Calculated properties

intermetallic Mo3Ru2Al [P4/mmm] by PBEsol => lowest zone-center optical phonon frequency (negative if imaginary) 92.78 cm⁻¹
L11 NiCu [R-3m] by PBEsol => average volume per atom 10.8 Å³ per atom
HfZrMo2N4 [P4/mmm] by MACE-MPA-0 (machine-learned potential) => lowest zone-center optical phonon frequency (negative if imaginary) -80.31 cm⁻¹
tetragonal perovskite PbTiO3, at p = 12 GPa by HSE06 => calculated energy band gap 2.66 eV
NaNCO [R3m], at p = 2 GPa by WC => average volume per atom 13.5 Å³ per atom; vs measured: NaNCO (R3m) at ambient pressure: volume 13.93 Å³/atom (diffraction)
wurtzite CdSe by r²SCAN => calculated energy band gap 1.08 eV; vs measured: band gap 1.7 eV (300 K)
3C-SiC [F-43m], -2.4% (001) biaxial strain by LDA => average volume per atom 9.8 Å³ per atom; vs measured: unstrained SiC (F-43m): volume 10.35 Å³/atom (diffraction)
Ti2MoCN2 [I4mm] by PET-OMat-S (machine-learned potential) (remark: without LO-TO splitting) => top zone-centre optical mode 685 cm⁻¹
BN [F-43m], +3% biaxial strain in the (110) plane by PET-OMat-S (machine-learned potential) => average lattice thermal conductivity at 300 K 521.4 W/m-K, orientation-averaged phonon thermal conductivity at 300 K for isotopically pure material 1047 W/m-K; vs measured: unstrained BN (zincblende, F-43m): thermal conductivity 7.6 W/(cm K) (298 K)
AlB2-type MoB2, at p = 20 GPa by PET-OMAD-S (machine-learned potential) (remark: without LO-TO splitting) => top zone-centre optical mode 930 cm⁻¹
MgGeN2 [I-42d] by PBEsol => lowest zone-center optical phonon frequency (negative if imaginary) 249.5 cm⁻¹, mean electronic dielectric constant ε∞ 5.098, average lattice thermal conductivity at 300 K 59.74 W/m-K, lattice thermal conductivity κ⊥ (normal to c) at 300 K 58.48 W/m-K, lattice contribution to the c-axis thermal conductivity at 300 K 62.27 W/m-K, orientation-averaged phonon thermal conductivity at 300 K for isotopically pure material 66.13 W/m-K
TaMoCAs [P3m1] by PBEsol => bulk modulus B 250 GPa
NaCl-type LaTe by r²SCAN => density of electronic states g(E) within roughly 0.2 eV on either side of the Fermi level 0.694 states/eV per atom, average band velocity magnitude at EF 6.481 10⁵ m/s, Hill shear modulus 23.13 GPa, VRH-averaged elastic modulus E 61.26 GPa, elastic stiffness constant C11 144.9 GPa, elastic stiffness constant C12 14.71 GPa
B2 TaMo, in the WMo lattice by PBEsol => intrinsic resistivity at 300 K 3.4 μΩ·cm
intermetallic IrRhAl2 [P4/mmm] by PET-OMAD-S (machine-learned potential) => Hill shear modulus 107.3 GPa, VRH-averaged elastic modulus E 275.1 GPa, frequency of the highest optical mode at Γ in the computed cell 346.5 cm⁻¹, mixing enthalpy with respect to Pm-3m IrAl and Pm-3m RhAl -4.184 meV atom⁻¹, ν (Hill average) 0.281, polycrystalline longitudinal sound velocity 5.675 km/s
BaLi5 [P6/mmm] by PBE => lowest zone-center optical phonon frequency (negative if imaginary) 69.72 cm⁻¹